Computed values

Within PET-OMat-S (machine-learned potential), rock-salt InN (at 3 GPa) is found to have an average volume per atom of 12.8 Å^3/atom. Measurements on InN (P63mc) at ambient pressure find a volume of 15.39 Å³/atom (diffraction).